First-principles data

PET-OMAD-S (machine-learned potential) predicts that La2AsSe [P4/mmm, tetragonal] has an atomic volume of 28 Å³/atom.
HSE predicts that rock-salt GeSe has an atomic volume of 22 Å³/atom. Experiment gives GeSe (Pnma) a volume of 22.91 Å³/atom (diffraction).
N12 gives SrAgIn [Imm2, orthorhombic] an atomic volume of 27 Å³/atom.
r²SCAN predicts that In5Ga2As3Sb4 [R3m] has an atomic volume of 31 Å³/atom.
SevenNet-0 (machine-learned potential) gives Cs3F2I [P-3m1] an atomic volume of 37 Å³/atom.
PET-MAD-S 1.6 (machine-learned potential) predicts that InGa3As3N [Pm, monoclinic] has an atomic volume of 21 Å³/atom.
r²SCAN predicts that SrLaPd6Au4 [Immm, orthorhombic] has an atomic volume of 20 Å³/atom.
rVV10 gives Sn2S3Te [Pm] an atomic volume of 26 Å³/atom.
PET-OMAD-S (machine-learned potential) gives Lu2AlGaW2O12 [P-3, trigonal] an atomic volume of 12 Å³/atom.
PET-MAD-S 1.6 (machine-learned potential) gives SnPtTe4 [Imma, orthorhombic] an atomic volume of 32 Å³/atom.
r2SCAN+D3(BJ) predicts that BiInSb2S6 [Cm, monoclinic] has an atomic volume of 25 Å³/atom.
GGA-PBEsol gives Mg2RuGa [P63/mmc, hexagonal] an atomic volume of 17 Å³/atom.
r²SCAN gives InAl3AsBi3 [R3m] an atomic volume of 31 Å³/atom.
LDA predicts that cubic AlAs has an atomic volume of 22 Å³/atom. As measured, it has a volume of 22.67 Å³/atom (diffraction).
rVV10 gives In2Al2Te5S [Cm, monoclinic] an atomic volume of 32 Å³/atom.
r2SCAN+rVV10 gives VMoP2 [Pmm2, orthorhombic] (m/n superlattice, m = 1, n = 1) an atomic volume of 14 Å³/atom.
GGA-PBEsol gives HfNiPb [F-43m] an atomic volume of 19 Å³/atom.
GGA-PBEsol gives Ba2ScAlO5 [Imma, orthorhombic] an atomic volume of 15 Å³/atom.
LDA predicts that Ag2CdGeS3Se [Cm] has an atomic volume of 22 Å³/atom.
HISS gives CdRhNiTl [F-43m, cubic] an atomic volume of 16 Å³/atom.
r²SCAN gives MgMoAu2 [P4/mmm, tetragonal] an atomic volume of 17 Å³/atom.
r2SCAN+D4 gives BSiPN4 [R3, rhombohedral] ((10-10) plane strained biaxially by +3%) an atomic volume of 12 Å³/atom.
LDA predicts that In4NAs3 [P3m1, trigonal] has an atomic volume of 24 Å³/atom.
GGA-PBEsol predicts that Ga2AlN3 [P3m1] (at 20 GPa) has an atomic volume of 10 Å³/atom.
SevenNet-0 (machine-learned potential) gives WO3 [Pbcn, orthorhombic] an atomic volume of 14 Å³/atom. In experiments on WO3 (P21/c), the volume is 13.24 Å³/atom (diffraction).
r²SCAN gives YInO3 [Pnma] (-1.6% biaxial strain in the (010) plane) an atomic volume of 13 Å³/atom. In the lab, unstrained YInO3 (P63cm) shows a volume of 13.86 Å³/atom (diffraction).
AM05 gives AlBN2 [R3m] an atomic volume of 8 Å³/atom.
GGA-PBEsol gives In2AlBi3 [Cm, monoclinic] an atomic volume of 28 Å³/atom.
GGA-PBEsol gives K3Cu3P2 [R-3m, rhombohedral] (under an applied pressure of 4 GPa) an atomic volume of 20 Å³/atom. Experimentally, K3Cu3P2 (R-3m) at ambient pressure has a volume of 23.53 Å³/atom (diffraction).
GGA-PBEsol predicts that Ru3Ga [I4/mmm, tetragonal] has an atomic volume of 13 Å³/atom.
r²SCAN gives CaLa2InO [P4/mmm, tetragonal] an atomic volume of 25 Å³/atom.
PET-OMAD-S (machine-learned potential) predicts that MoIrPt [I4mm, tetragonal] has an atomic volume of 15 Å³/atom.